## delafossite copper(I) gallium oxide, Ga-site Hg (Hg_Ga), x_Hg = 14.3%
HSE06 results
computed largest gap near EF: 1.417 eV
computed HOMO-LUMO gap: 0.000 eV
M_tot per cell: 1 μB
highest spin moment of any atom: 0.181 μB
expt.: undoped CuGaO2 (R-3m): band gap = 2.55 eV (powder, optical absorption)

## MgY2S4 (Cmc2_1, No. 36), neutral Mg vacancy (V_Mg), simulation box of 28 atoms
HSE06 results
computed largest gap near EF: 2.020 eV
computed HOMO-LUMO gap: 0.000 eV
expt.: undoped MgY2S4 (phase not stated): band gap = 2.38 eV (monoclinic)

## gamma-indium(II) selenide (R3m, No. 160), Se-site Na (Na_Se) (site 2 of 2), 1-in-14 replacement
HSE06+D3(BJ) results
computed largest gap near EF: 1.273 eV
computed HOMO-LUMO gap: 0.000 eV
expt.: undoped InSe (R3m): band gap = 1.22 eV (modulated reflectance at room temperature)

## Ga8PAs7 (R3, No. 146)
HISS results
computed largest gap near EF: 0.414 eV
computed HOMO-LUMO gap: 0.414 eV

## CaBi2HfO6 (R3, No. 146), Bi-site Ge (Ge_Bi) (site 2 of 2), 1-in-6 replacement
HSEsol results
computed largest gap near EF: 1.792 eV
computed HOMO-LUMO gap: 1.531 eV
M_tot per cell: 1 μB
highest spin moment of any atom: 0.356 μB

## LiScC2O6 (R-3), B substituting for C, 1 in 8
r²SCAN+D3(BJ) results
computed largest gap near EF: 4.320 eV
computed HOMO-LUMO gap: 0.146 eV

## CuInCl4 (I-4), Al substituting for In, 20% Al
HSE06 results
remark: doubtful
computed largest gap near EF: 3.068 eV

## LiCuIn2S4 (I-4), neutral In-on-Cu antisite, 40-atom cell
LDA+U results
computed largest gap near EF: 0.892 eV
computed HOMO-LUMO gap: 0.485 eV

## Sr2IrNiO6 (I4/m, No. 87), Sr-site K (K_Sr), 1-in-8 replacement
HISS results
remark: doubtful: the cell isn't fully relaxed
computed largest gap near EF: 1.736 eV
computed HOMO-LUMO gap: 0.000 eV
M_tot per cell: 19 μB
highest spin moment of any atom: 1.790 μB

## Fr2CoF6 (Fm-3m, No. 225), Fr-site Cs (Cs_Fr), x_Cs = 25%
TPSSh results
remark: doubtful: the run may have ended in a false, metastable or unconverged electronic or spin state
computed largest gap near EF: 2.062 eV
computed HOMO-LUMO gap: 2.062 eV
M_tot per cell: 2 μB
highest spin moment of any atom: 0.990 μB

## Lu2AlNbO7 (Cm, No. 8), neutral O vacancy (V_O) (site 4 of 5), simulation box of 33 atoms
RS-DDH results
computed largest gap near EF: 3.820 eV
computed HOMO-LUMO gap: 3.820 eV

## mercury monoxide (P3_221, No. 154), Hg-site Mn (Mn_Hg), 1-in-12 replacement
DD-r²SCANH results
computed largest gap near EF: 0.921 eV
computed HOMO-LUMO gap: 0.539 eV
M_tot per cell: 5 μB
highest spin moment of any atom: 4.093 μB
expt.: undoped HgO (Pnma): band gap = 2.2 eV (at an unstated temperature)